Computed values

Compound, Space group, Case, Theory, Remark, Result, measured
BiCu2SbS4, "P3m1, #156", (11-20) surface plane, r2SCAN+D4, -, surface energy 0.42 J/m², -
KNbTe2, P63/mmc, -, r2SCAN+rVV10, -, density 5.77 g/cm³; cohesive energy 3.97 eV/atom, -
Na4Cu6Mg2As4SeS12, "I-42m, #121", -, DFT (r2SCAN), -, density 3.26 g/cm³; energy above competing phases 92 meV/atom; cohesive energy 3.41 eV/atom, -
Cu2CdSiS4, "C2/m, #12", -, r2SCAN+rVV10, -, volume 19.7 Å³ per atom, Cu2CdSiS4 (Pmn21): volume = 19.24 Å³/atom (diffraction)
Ta4MoFe, "P4/mmm, #123", (116) surface plane, DFT (r2SCAN), -, work function 3.90 eV, -
zinc blende gallium monoarsenide, -, -, SCAN, -, formation energy -0.38 eV per atom, "formation enthalpy = -74 kJ/mol, or -0.383 eV/atom (zincblende)"
Co3Ga4, "Cmmm, #65", -, DFT (r2SCAN), -, net magnetic moment 0.02 μB per atom, -
Li3Ni2ZnAs3, "Amm2, #38", -, r2SCAN+rVV10, -, net magnetic moment 0.00 μB per atom, -
CsAl3Si2F18, "P3m1, #156", -, DFT (r2SCAN), -, net magnetic moment 0.00 μB per atom, -
NaLi2Ni2O4, "C2/m, #12", -, DFT (r2SCAN), the magnetic order is undecided, net magnetic moment 0.11 μB per atom, -
Li3TlGa2O6, "Pc, #7", -, hybrid DFT (HSE06), -, calculated band gap 2.67 eV, -
Li7SrCo10Al12, "Amm2, #38", -, DFT (r2SCAN), the magnetic order is undecided, largest atomic moment 0.90 μB; magnetisation 0.07 T; size of the spin polarisation at Fermi level 7 %, -
Rh2FeGa, "Fm-3m, #225", (110) surface plane, RPBE, -, adsorption energy of H by RPBE -0.47 eV, -
AlAsO4 (aluminum orthoarsenate), "P3_121, #152", -, r2SCAN+rVV10, -, bulk modulus 38 GPa, bulk modulus = 36 GPa (trigonal)
La3N2, Fddd, -, r2SCAN+rVV10, -, formation energy -1.26 eV per atom, -
KGaAl2Te4, "C2/c, #15", "neutral Ga vacancy (V_Ga), Ga-rich", DFT (r2SCAN), -, formation energy 0.44 eV, -
La2C3, I-43d, (211) surface, "PET-MAD, on structures that it relaxed and DFT didn't", "on the La side of (211), next to C and La", "barrier to splitting adsorbed N2 by a learned potential, which relaxed the structures 0.65 eV; energy of N2's fragments side by side by a learned potential, which relaxed the structures -3.01 eV", -
ordered Ga0.5Al0.5Sb0.5As0.5, "R3m, #160", (10-11) surface plane, r2SCAN+rVV10, -, surface energy 0.87 J/m², -
Ba2Mg4Mn2Rh3Pd4, "R-3m, #166", -, r2SCAN+rVV10, the magnetic order is undecided, net magnetic moment 0.63 μB per atom, -
Cs3Mo5RuSb3Se3, "Amm2, #38", -, r2SCAN+rVV10, -, density 5.33 g/cm³; energy above competing phases 109 meV/atom; cohesive energy 4.22 eV/atom, -
ordered Sr0.5Ca0.5HfO3, "Pmc2_1, #26", -, a fit to the RPA's screening (on r2SCAN's bands), -, inverse range of the screening 1.44 Å⁻¹, -
Mg3Co4ZnGe3Sb, P4/nmm, -, DFT (r2SCAN), -, volume 15.7 Å³ per atom, -
Ba7Ir2O13, "C2, #5", -, DFT (r2SCAN), -, volume 17.4 Å³ per atom, -
Pt7AuSb16, "P-1, #2", -, r2SCAN+rVV10, -, density 10.58 g/cm³; energy above competing phases 5 meV/atom; cohesive energy 4.27 eV/atom; states at Fermi level 0.18 per eV per atom, -
PdCr2O6, P42/mnm, -, DFT (r2SCAN), -, largest atomic moment 1.66 μB; magnetisation 0.00 T; size of the spin polarisation at Fermi level 0.00 %; lead of parallel spins over the best other order -6.4 meV per magnetic atom, -
SnICl, "Pnma, #62", -, HSE06+D3, -, volume 29.8 Å³ per atom, -
Bi4Cu8O4S7, "P2/m, #10", (001) surface plane, r2SCAN+rVV10, -, surface energy 0.20 J/m², -
LiGdOSe, "P4/nmm, #129", -, DFT (r2SCAN), -, density 6.21 g/cm³; energy above competing phases 9 meV/atom; cohesive energy 5.35 eV/atom, -
2H-BaMnO3, P63/mmc, -, r2SCAN+U, -, density 5.83 g/cm³; energy above competing phases -26 meV/atom, "BaMnO3 (β, hexagonal, P63/mmc): density = 6.07 g/cm³ (pycnometry)"
HgAlPSe, "Pca2_1, #29", -, "the study of doping limits (r2SCAN+rVV10, against HSE06's band edges)", -, p-type doping limit above the valence-band top 0.91 eV; n-type doping limit below the conduction-band bottom 0.63 eV; lower doping limit 0.63 eV, -
Ba9Ge3N10, "P6_3/m, #176", "neutral N vacancy (V_N), N-rich", DFT (r2SCAN), -, formation energy -0.78 eV, -
Ni(NO3)2, R-3, -, r2SCAN+U+rVV10, -, bulk modulus 36 GPa, -